rutile-type SiO2: calculated and measured properties

Longitudinal speed of sound
- lab: 11.92 km/s (stishovite, 300 K)
- lab: 11.7 km/s (stishovite, 298 K, isotropic average from elastic moduli)
- lab: 11.78 km/s (polycrystal, ultrasonic)
- calculated, rigid-ion Morse (force field): 11.09 km/s
- calculated, PBE: 11.42 km/s
- calculated, r2SCAN+D3(BJ)-ATM: 12.03 km/s
- calculated, PBEsol: 11.67 km/s
- calculated, SevenNet-0 (machine-learned potential): 11.91 km/s
- calculated, PET-MAD-S 1.6 (machine-learned potential): 11.7 km/s
- calculated, PET-OMat-S (machine-learned potential): 11.3 km/s
- calculated, r²SCAN: 11.98 km/s
- calculated, MACE-MPA-0 (machine-learned potential): 11.6 km/s
- calculated, BLYP: 11.15 km/s
- calculated, PET-OMAD-S (machine-learned potential): 11.43 km/s
- calculated, LDA: 11.86 km/s
- calculated, CHGNet 0.3.0 (machine-learned potential): 9.902 km/s

Formation energy
- lab: -874.4 kJ/mol, or -3.0207 eV/atom (formation enthalpy, stishovite, 298 K)
- calculated, r2SCAN+rVV10: -2.962 eV/atom
- calculated, LDA: -3.163 eV/atom
- calculated, PBEsol: -2.792 eV/atom
- calculated, PBE+D3(BJ): -2.696 eV/atom
- calculated, HSE06: -2.756 eV/atom
- calculated, rSCAN: -2.936 eV/atom
- calculated, PBE0: -2.762 eV/atom
- calculated, r²SCAN: -2.879 eV/atom
- calculated, PBE: -2.588 eV/atom
- calculated, B3LYP: -2.736 eV/atom
- calculated, vdW-DF-C09: -2.847 eV/atom
- calculated, SevenNet-l3i5 (machine-learned potential): -2.603 eV/atom
- calculated, r2SCAN+D4: -2.945 eV/atom
- calculated, LAK: -2.843 eV/atom

Debye temperature
- lab: 1217 K (stishovite, from elastic constants, from room-temperature mean sound velocity)
- calculated, PET-OMAD-S (machine-learned potential): 1147 K
- calculated, PBE: 1146 K
- calculated, BLYP: 1109 K
- calculated, r²SCAN: 1208 K
- calculated, MACE-MPA-0 (machine-learned potential): 1150 K
- calculated, PBEsol: 1169 K
- calculated, PET-MAD-S 1.6 (machine-learned potential): 1194 K
- calculated, r2SCAN+D3(BJ)-ATM: 1214 K
- calculated, rigid-ion Morse (force field): 986.3 K
- calculated, LDA: 1190 K
- calculated, CHGNet 0.3.0 (machine-learned potential): 981.4 K
- calculated, PET-OMat-S (machine-learned potential): 1131 K
- calculated, SevenNet-0 (machine-learned potential): 1166 K

Band gap
- lab: 8.75 eV (optical gap, single crystal, 290 K, optical absorption threshold)
- calculated, PBE: 5.14 eV
- calculated, GW (G₀W₀@PBE): 7.94 eV
- calculated, revPBE+D3(BJ): 5.50 eV
- calculated, mBJ: 6.84 eV
- calculated, r²SCAN: 6.48 eV
- calculated, G₀W₀@r2SCAN: 9.22 eV
- calculated, GW (G₀W₀@r2SCAN): 9.14 eV
- calculated, LAK: 6.62 eV
- calculated, optB88-vdW: 5.38 eV
- calculated, PBEsol: 5.32 eV
- calculated, GW (G₀W₀@HSE06): 8.93 eV
- calculated, GW (G₀W₀@LDA): 8.04 eV
- calculated, r2SCAN+D4: 6.45 eV
- calculated, vdW-DF3-opt1: 5.40 eV

C13
- lab: 192 GPa (single crystal, Brillouin scattering)
- calculated, PET-OMAD-S (machine-learned potential): 179.9 GPa
- calculated, MACE-MPA-0 (machine-learned potential): 193.1 GPa
- calculated, SevenNet-0 (machine-learned potential): 201.6 GPa
- calculated, PET-MAD-S 1.6 (machine-learned potential): 186.7 GPa
- calculated, PBEsol: 184.7 GPa
- calculated, LDA: 192.3 GPa
- calculated, r²SCAN: 195.6 GPa
- calculated, r2SCAN+D3(BJ)-ATM: 197.1 GPa
- calculated, rigid-ion Morse (force field): 247.6 GPa
- calculated, CHGNet 0.3.0 (machine-learned potential): 131.8 GPa
- calculated, PBE: 176.3 GPa
- calculated, BLYP: 164 GPa
- calculated, PET-OMat-S (machine-learned potential): 178.7 GPa

C66
- lab: 302 GPa (stishovite (rutile structure), 298 K)
- lab: 321 GPa (single crystal, Brillouin scattering)
- lab: 310 GPa (stishovite, Brillouin scattering)
- calculated, r²SCAN: 322 GPa

Transverse speed of sound
- lab: 7.16 km/s (stishovite, 300 K)
- lab: 7.17 km/s (at room temperature, by ultrasonic measurement, on a sintered polycrystal)
- lab: 6.898 km/s (stishovite, 298 K, ultrasonic pulse)
- lab: 7.174 km/s (polycrystal, ultrasonic)
- calculated, PET-MAD-S 1.6 (machine-learned potential): 7.205 km/s
- calculated, SevenNet-0 (machine-learned potential): 7.082 km/s
- calculated, r2SCAN+D3(BJ)-ATM: 7.307 km/s
- calculated, BLYP: 6.839 km/s
- calculated, PBE: 6.984 km/s
- calculated, CHGNet 0.3.0 (machine-learned potential): 5.972 km/s
- calculated, MACE-MPA-0 (machine-learned potential): 7.029 km/s
- calculated, PET-OMat-S (machine-learned potential): 6.891 km/s
- calculated, PET-OMAD-S (machine-learned potential): 6.935 km/s
- calculated, r²SCAN: 7.283 km/s
- calculated, LDA: 7.144 km/s
- calculated, rigid-ion Morse (force field): 6.024 km/s
- calculated, PBEsol: 7.068 km/s

C44
- lab: 252 GPa (stishovite (rutile structure), 298 K)
- lab: 258 GPa (stishovite, Brillouin scattering)
- calculated, SevenNet-0 (machine-learned potential): 214.9 GPa
- calculated, MACE-MPA-0 (machine-learned potential): 226.6 GPa
- calculated, BLYP: 219.2 GPa
- calculated, PET-OMat-S (machine-learned potential): 228.8 GPa
- calculated, PBEsol: 240.5 GPa
- calculated, r2SCAN+D3(BJ)-ATM: 260.4 GPa
- calculated, PBE: 229 GPa
- calculated, LDA: 251.9 GPa
- calculated, CHGNet 0.3.0 (machine-learned potential): 195.6 GPa
- calculated, PET-MAD-S 1.6 (machine-learned potential): 256.1 GPa
- calculated, r²SCAN: 257 GPa
- calculated, rigid-ion Morse (force field): 129.3 GPa
- calculated, PET-OMAD-S (machine-learned potential): 236.2 GPa

Thermal expansion at 300 K
- lab: 8 10⁻⁶/K (stishovite, along a, 291 to 773 K)
- lab: 7.8 10⁻⁶/K (stishovite, along a, 300 K)
- calculated, PBEsol: 4.184 10⁻⁶/K
- calculated, PET-OMAD-S (machine-learned potential): 4.545 10⁻⁶/K
- calculated, r²SCAN: 3.888 10⁻⁶/K
- calculated, LDA: 3.675 10⁻⁶/K

C11
- lab: 453 GPa (stishovite (rutile structure), 298 K)
- lab: 466 GPa (stishovite, Brillouin scattering)
- lab: 455 GPa (single crystal, Brillouin scattering)
- calculated, PET-OMAD-S (machine-learned potential): 401.3 GPa
- calculated, PBEsol: 424.4 GPa
- calculated, SevenNet-0 (machine-learned potential): 443.5 GPa
- calculated, r2SCAN+D3(BJ)-ATM: 460.3 GPa
- calculated, MACE-MPA-0 (machine-learned potential): 410.3 GPa
- calculated, CHGNet 0.3.0 (machine-learned potential): 296.5 GPa
- calculated, LDA: 450.8 GPa
- calculated, BLYP: 349.7 GPa
- calculated, PET-OMat-S (machine-learned potential): 372.4 GPa
- calculated, PBE: 391.5 GPa
- calculated, r²SCAN: 452.9 GPa
- calculated, PET-MAD-S 1.6 (machine-learned potential): 425.6 GPa
- calculated, rigid-ion Morse (force field): 458.1 GPa